Compound; Space group; Case; Functional; Remark; Result; experiment
triclinic MgAl₄Te₇(01-1) surface; P1, triclinic; -; r²SCAN; -; surface energy γ 0.33 J/m^2; -
LiScPb; F-43m; -; HSE06; -; mean atomic volume 25.6 A^3/atom; -
VO2Cl; Pnma; gap: HSE06, wavelength: 589, thickness: 500; r2SCAN+rVV10 with independent particles and HSE06's gap; -; "polarization anisotropy of the absorption onset 0.05 eV; α(589 nm) 0.00 per μm; photovoltaic efficiency limit for an absorber thickness of 500 nm 1.3 %; IPA optical dielectric constant 4.77; Vd 11.0"; -
monoclinic Mg₆Pt₅H₇; C2/m, monoclinic; -; r²SCAN; -; formation enthalpy -0.55 eV atom⁻¹; -
hexagonal Tb₄YN₃; P6₃/mmc, hexagonal; -; r²SCAN; -; "volumetric mass density 8.15 g cm⁻³; energy above the lowest-energy combination of other phases 23 meV/atom; N(EF) 0.22 per eV per atom"; -
monoclinic ScAsS₃; P2₁/m, monoclinic; -; r2SCAN+rVV10; -; formation enthalpy -1.08 eV atom⁻¹; -
orthorhombic Be₃PoTe₂; Cmc2₁, orthorhombic; -; r2SCAN+rVV10; -; magnetic moment per atom 0.00 μB/atom; -
triclinic Cs₁₁BaYZr₅As₁₂; P1, triclinic; -; an independent-particle absorption spectrum (r2SCAN, shifted to HSE06's gap); -; "optical absorption edge taken at α = 1 μm⁻¹ 1.31 eV; zero-frequency birefringence at the independent-particle level 0.586; polarization anisotropy of the absorption onset 0.50 eV; IPA optical dielectric constant 6.47; photovoltaic efficiency limit for an absorber thickness of 100 nm 23.9 %; theoretical offset of the absorption edge above Eg 0.11 eV"; -
orthorhombic WReB₄; Pmmn, orthorhombic; -; r²SCAN; -; "absorption length at 30.4 nm (TDDFT) 29.3 nm; absorption length at 58.4 nm (TDDFT) 5.5 nm; TDDFT reflectance at 30.4 nm 0.66 %; TDDFT reflectance at 58.4 nm 50.7 %"; -
hexagonal Fe₅O₄S; P6₃/mmc, hexagonal; -; r²SCAN; -; formation enthalpy -1.01 eV atom⁻¹; -
NbGaSi; Cmcm; -; PBEsol; -; "phonon-limited electrical resistivity at 300 K in the lowest-resistivity direction 9.85 uOhm cm; electrical resistivity anisotropy ratio (max/min) 2.68; Ziman resistivity ρe-ph at T = 77 K 1.71 uOhm cm; phonon-limited (1/ρ)(dρ/dT) at T = 300 K 0.395 % per K; Drude scattering time τ at 300 K 26.2 fs; ħω_p (PBEsol) 3.37 eV"; -
orthorhombic AlN; Pmn2₁, orthorhombic; -; r²SCAN; -; K0 202 GPa; AlN (P63mc): bulk modulus = 205 GPa
FeVO₄-II; -; -; r2SCAN+U; -; mean atomic volume 11.9 A^3/atom; volume = 11.86 Å³/atom (diffraction)
orthorhombic W₂Ir₃B₅; Amm2, orthorhombic; -; r2SCAN+rVV10; -; mean atomic volume 10.8 A^3/atom; -
BiAsO3; P21/c; -; a calculation of effective masses (r2SCAN on HSE06's structure, without spin-orbit coupling); -; "splitting between the spin-up and spin-down conduction band minima 0.00 eV; interband spacing to the next-higher band at the electron band edge 0.22 eV; smallest separation ΔE_min to the next band for near-edge hole states 0.09 eV; minimum eigenvalue of the hole effective-mass tensor 1.61 m0; effective hole mass mh* along the direction of largest mass 4.68 m0; magnitude of the exchange splitting of the valence band edge 0.00 eV"; -
rhombohedral CsCu₃In₆SiTe₁₃; R3, rhombohedral; temperature: 300; Boltzmann equation in PET-MAD, on a structure that the potential relaxed and DFT didn't; -; "Tr(κL)/3 at 300 K (BTE, ML interatomic potential) 0.99 W/mK; largest eigenvalue of the κl tensor at 300 K (MLIP + BTE) 1.00 W/mK; lowest directional lattice thermal conductivity at 300 K from the Boltzmann transport equation with a machine-learning interatomic potential 0.96 W/mK; MLIP-based Boltzmann-transport lattice thermal conductivity anisotropy (highest/lowest direction) at 300 K 1.04; mean lattice contribution to the thermal conductivity at 300 K with all elements monoisotopic (Boltzmann equation, machine-learnt potential) 0.99 W/mK; mode-averaged relative phonon linewidth ⟨Γ/ω⟩ (MLFF + BTE, 300 K) 1.60 %"; -
orthorhombic Ba₂Sc₂O₅; Pbam, orthorhombic; -; r²SCAN; -; "ε_inf 4.10; frequency of the softest optical mode at the Brillouin-zone center 72 cm⁻¹; maximum phonon frequency ω_max at Γ (with NAC) 730 cm⁻¹"; -
chalcopyrite AgFeSe₂; -; -; HSE06; -; "theoretical lowest direct bandgap 1.81 eV; theoretical band gap in the presence of spin-orbit coupling 1.67 eV"; band gap = 0.23 eV (chalcopyrite)
RbAu2Ga; Pmna; -; r2SCAN, intrinsic part, bands filled at 300 K; -; "unconventional spin Hall conductivity (r²SCAN, spin polarisation along the spin flow) 75 ħ/e S/cm; spin Hall conductivity (r2SCAN) 37 ħ/e S/cm"; -
tetragonal In₄GaPb₅; P4/m, tetragonal; -; r²SCAN; -; magnetic moment per atom 0.00 μB/atom; -
Ca3SnSe2S2; P4/mmm; -; r2SCAN+rVV10; -; K0 58 GPa; -
NiO2; R-3m; -; r2SCAN+U; -; magnetic moment per atom 0.00 μB/atom; -
triclinic TlBaYSi₃O₉; P-1, triclinic; -; HSE06; -; "theoretical lowest direct bandgap 5.33 eV; theoretical band gap in the presence of spin-orbit coupling 5.08 eV"; -
orthorhombic Sc₄BiS₂; Cmcm, orthorhombic; -; G0W0@r2SCAN; -; "G0W0 electron lifetime at 2 eV 3.6 fs; mean free path for inelastic scattering of 2 eV electrons at the G0W0 level 0.6 nm; mean free path for inelastic scattering of 5 eV electrons at the G0W0 level 0.3 nm; hot-hole lifetime at 2 eV (G0W0) 5.8 fs; inelastic scattering length of holes at 2 eV in the G0W0 approximation 4.4 nm"; -
orthorhombic AgZn₃; Pmmn, orthorhombic; -; r²SCAN; -; mean atomic volume 14.8 A^3/atom; -
K2Hg2CdS4; Pbcn; temperature: 300; Boltzmann equation in r2SCAN+rVV10; -; "average lattice thermal conductivity at 300 K from the Boltzmann transport equation with r2SCAN 0.89 W/mK; 300 K lattice thermal conductivity (LTC) in the lowest-κ direction from r2SCAN Boltzmann transport calculations 0.66 W/mK; κL,max/κL,min at 300 K (r2SCAN, BTE) 1.69; average frequency-normalised phonon broadening at 300 K from r2SCAN including dispersion interactions 3.9 %; relative coherence contribution to the lattice thermal conductivity at 300 K (dispersion-corrected r2SCAN) 23 %"; -
monoclinic Rb₂HgZn₂GeTe₆; C2/c, monoclinic; -; r2SCAN+rVV10; -; mean atomic volume 35.0 A^3/atom; -
orthorhombic Mg₆TaO₈; Cmme, orthorhombic; -; HSE06; -; theoretical lowest direct bandgap 1.65 eV; -
rhombohedral Ca₂Bi₂TeI₂; R-3m, rhombohedral; -; HSE06+D3; without spin-orbit coupling; theoretical E_gap 0.87 eV; -
orthorhombic EuCuIn₄; Cmcm, orthorhombic; -; r²SCAN; -; "volumetric mass density 7.96 g cm⁻³; energy above the lowest-energy combination of other phases -9 meV/atom; cohesive energy Ec 2.98 eV atom⁻¹; N(EF) 0.34 per eV per atom"; -
MgCoB4; P6/mmm; -; r²SCAN; -; "elastic shear modulus 115 GPa; tensile modulus 284 GPa"; -
triclinic Ga₃Al₅O₁₂; P1, triclinic; -; HSE06; -; "theoretical lowest direct bandgap 5.56 eV; theoretical band gap in the presence of spin-orbit coupling 5.44 eV; volumetric mass density 4.58 g cm⁻³; energy above the lowest-energy combination of other phases 8 meV/atom"; -